{"compound": "rhombohedral ZnCu3Mg2", "space_group": "R-3m, no. 166", "method": "MACE-MPA-0 (machine-learned potential)", "ΔHf [eV/atom]": -0.18}
{"compound": "rhombohedral IrFe", "space_group": "R-3m, no. 166", "system": "biaxially strained by +1.5% in the (0001) plane", "method": "PET-OMat-S (machine-learned potential)", "V/N [A^3/atom]": 13.4}
{"compound": "trigonal AlGaNP", "space_group": "P3m1, no. 156", "method": "SevenNet-l3i5 (machine-learned potential)", "lowest optical-branch frequency at the BZ center (negative for an imaginary mode) [1/cm]": 54.71}
{"compound": "Zr3GeO8", "space_group": "Cmmm", "method": "WC", "computed band-gap energy [eV]": 2.15}
{"compound": "ZrHfO4", "space_group": "P-4m2", "system": "at 9 GPa", "method": "PBE", "a-axis length [Å]": 3.563, "unit-cell edge length c [Å]": 5.133, "crystallographic density Dx [g/cm3]": 8.505, "⟨dNN⟩ [Å]": 2.069, "shortest Zr–X distance (X in the first shell) [Å]": 2.074, "maximum first-shell bond length around zirconium [Å]": 2.074}
{"compound": "B1 lead sulfide", "system": "orthorhombic Pmmn starting cell", "method": "PBE", "V/N [A^3/atom]": 27.5, "experimental value": "volume = 26.06 Å³/atom (250 K, diffraction)"}
{"compound": "cubic In3YN4", "space_group": "Pm-3m, no. 221", "method": "r2SCAN", "remark": "doubtful: the gap is so narrow that the bands may be crossed or inverted", "computed minimum direct energy gap [eV]": 0.282}
{"compound": "trigonal GaB3N3P", "space_group": "P3m1, no. 156", "method": "PET-OMAD-S+D3(BJ) (machine-learned potential)", "lowest optical-branch frequency at the BZ center (negative for an imaginary mode) [1/cm]": -38.95}
{"compound": "A-type praseodymium(III) oxide", "space_group": "P-3m1, no. 164", "system": "uniaxial strain ε = -3% along [1-100]", "method": "SevenNet-l3i5 (machine-learned potential)", "V/N [A^3/atom]": 16.1, "experimental value": "unstrained Pr2O3 (P321): volume = 15.40 Å³/atom (diffraction)"}
{"compound": "monoclinic SnGe2S3", "space_group": "Cm, no. 8", "method": "r2SCAN", "remark": "doubtful", "a-axis length [Å]": 7.587}
{"compound": "SnSi3", "space_group": "R-3m", "method": "LDA", "V/N [A^3/atom]": 24.2}
{"compound": "iron aluminate spinel", "system": "uniaxial strain ε = +2% along [110]", "method": "rSCAN", "largest local spin magnetic moment μ_spin [Bohr magnetons]": 3.580}